Computed values

With DFT (PBE), we obtain for a (11-20) slab of strontium aluminum silicide (SrAl$_{2}$Si$_{2}$) in #164 (6.3 Å film) an electronic density of states near the Fermi level (within about 0.2 eV) of 0.241 states/eV per atom.

Calculations on a (11-20) slab of θ-TaN in #187 (4.4 Å film) with DFT (r2SCAN) yield an electronic density of states near the Fermi level (within about 0.2 eV) of 0.933 states/eV per atom.

With DFT-LDA, we obtain for a (010) slab of NiAuSn$_{8}$ intermetallic in #21 (11.4 Å film) a γ$_{surf}$ of 0.50 J m⁻².

Calculations on the (100) surface of Al2SeS in Pmn21 (5.6 Å film) with DFT (PBE) yield an electron affinity (EA) of 4.41 eV.

Calculations on a Hg-for-Ga substitution (site 2 of 4) in Al$_{2}$Ga$_{4}$As$_{5}$N in #6 (1 in 8) with PET-MAD-S 1.6 (machine-learned potential) yield a substitution energy E$_{sub}$ of 1.81 eV.

Calculations on the (010) surface of Ni3P2Cl2 in C2/m (7.9 Å film) with DFT (PBE) yield a nearest-neighbor distance averaged over all atoms of 2.194 angstrom, a film thickness measured between the outermost atomic centers of 7.905 angstrom and a shortest interatomic contact of 2.141 angstrom.

With r²SCAN+rVV10, we obtain for a neutral Mo-on-Te antisite in MoSeTe in #187 (24-atom cell, from the pure elements) (remark: doubtful: it includes the strain energy of another functional's geometry) an E$_{f}$ of 4.15 eV.

Calculations on the (110) surface of CdO in Fm-3m (5.1 Å film) with DFT (PBEsol) yield a work function Φ of 4.86 eV.

Calculations on a (001) slab of titanium nitride (TiN) (10.6 Å film) with DFT (PBEsol) yield a work function Φ of 3.03 eV. Experimentally, TiN (Fm-3m) has a work function of 4.7 eV.

Calculations on InGaAlP3 in Cm with SevenNet-0+D3(BJ) (machine-learned potential) yield a min. optical phonon freq. at Γ (imag. as negative) of 74.79 cm^-1.

With DFT (PBE), we obtain for the (11-20) surface of PTaC2 in R3m (6.1 Å film) an electron affinity (EA) of 3.76 eV.

With DFT (PBE), we obtain for the (10-10) surface of delta′-NbN in P63/mmc (5.1 Å film) an electronic density of states near the Fermi level (within about 0.2 eV) of 0.781 states/eV per atom.

Calculations on a (10-10) slab of CoPd intermetallic in #164 (9.1 Å film) with PBE+rVV10L (remark: doubtful: it includes the strain energy of another functional's geometry) yield a γ$_{surf}$ of 1.90 J m⁻².

Calculations on a (11-20) slab of B$_{2}$AsSb in #156 (5.3 Å film) with DFT (PBE) yield a nearest-neighbor distance averaged over all atoms of 2.086 angstrom, a film thickness measured between the outermost atomic centers of 4.085 angstrom and a shortest interatomic contact of 1.995 angstrom.

With DFT (PBEsol), we obtain for the (0001) surface of dhcp Co in P63/mmc (9.9 Å film) a work function Φ of 5.11 eV. When Co (hcp, P63/mmc) is measured, the work function is 5.1 eV ((0001) face, 300 K, photoemission).

With PET-OMat-S (machine-learned potential), we obtain for platinum palladium nickel germanide (PtPdNi$_{2}$Ge$_{4}$) in #6 a modulus of rigidity (Hill average) of 50.36 GPa, a VRH-averaged elastic modulus E of 133.9 GPa and a highest Γ-point phonon frequency of the simulation cell of 245.7 cm^-1.

With SevenNet-0 (machine-learned potential), we obtain for AlGa7P7Sb in Cm a mean atomic volume of 21.7 Å³ per atom.

Calculations on a neutral Al monovacancy (site 3 of 3) in gallium aluminum oxide (GaAl$_{3}$O$_{6}$) in #146 (40-atom cell) with PBE+D3(BJ) yield a total spin magnetic moment of the cell of 3 μB and a largest single-site spin moment (m$_{max}$) of 0.248 μB.

With PBE+D3(BJ), we obtain for a nanosheet of GeSSe in #10 (2 layers) a cleavage energy of 0.37 J m⁻².

With DFT (PBEsol), we obtain for a (110) slab of thortveitite-type Cd$_{2}$As$_{2}$O$_{7}$ in #12 (5.5 Å film) a nearest-neighbor distance averaged over all atoms of 1.807 angstrom, a film thickness measured between the outermost atomic centers of 4.473 angstrom and a shortest interatomic contact of 1.703 angstrom.

Calculations on WSeTe in #186 with HSE06@PBE yield a computed VBM–CBM gap of 1.19 eV.

Calculations on the (10-10) surface of δ-Al3Ni2 in P-3m1 (3.5 Å film) with DFT (PBE) yield a work function Φ of 4.41 eV.

With rSCAN, we obtain for a (010) slab of CsGeBr$_{2}$Cl in #8 (8.0 Å film) (remark: doubtful: it includes the strain energy of another functional's geometry) a γ$_{surf}$ of 0.08 J m⁻².

Calculations on a Bi-for-Sn substitution (next to 4 Sn) in SiSn in #160 (1 in 16) with DFT (PBEsol) yield a substitution energy E$_{sub}$ of 0.60 eV.

With HSE06@PBE, we obtain for the (10-10) surface of wurtzite AlAs in P63mc (10.5 Å film) a computed minimum direct band gap of 2.411 eV. Experimentally, bulk AlAs (F-43m) has a smallest direct gap of 3.13 eV.

Calculations on a (11-20) slab of gallium aluminum antimonide (Ga$_{4}$AlSb$_{5}$) in #160 (4.4 Å film) with r²SCAN+D3(BJ) yield an ionization potential (IP) of 5.11 eV.

With DFT (PBE), we obtain for the (11-20) surface of LaYO3 in P-3m1 (7.5 Å film) an ionization potential (IP) of 4.06 eV.

Calculations on a nanosheet of indium gallium sulfide (InGaS$_{2}$) in #164 (3 layers) with r²SCAN+D3(BJ) yield a computed VBM–CBM gap of 1.80 eV.

Calculations on PdNi2 in C2/c with PET-OMat-S (machine-learned potential) yield a formation enthalpy of 0.03 eV/atom.

With DFT (r2SCAN), we obtain for a (10-10) slab of aluminum indium nitride (Al$_{5}$InN$_{6}$) in #157 (4.8 Å film) an ionization potential (IP) of 5.81 eV.

With PBE+D3(BJ), we obtain for a S-for-N substitution (site 2 of 4) in indium gallium nitride (In$_{5}$GaN$_{6}$) in #25 (1 in 12) (remark: doubtful: it includes the strain energy of another functional's geometry) a substitution energy E$_{sub}$ of -0.09 eV.

With revPBE, we obtain for magnesium cadmium oxide (Mg$_{4}$CdO$_{5}$) in #71 a computed VBM–CBM gap of 2.45 eV.